DFT results

As measured, GeIr (Pnma) has a = 5.605, b = 3.484, c = 6.296 Å (orthorhombic MnP-type, Pnma setting, single crystal X-ray diffraction, on the paper's own axes).
Q: What does optB88-vdW give for orthorhombic GeIr (Pnma)?
A: The cell parameter a is 5.601 Å, the b-axis lattice constant is 3.649 Å and the lattice constant c is 6.322 Å.

Task: estimate the G0W0 from r2SCAN result for triclinic Cs₂In₂O₁₆Te₆ (P1̄) (r2SCAN-optimized structure).
Answer: theoretical bandgap energy 5.23 eV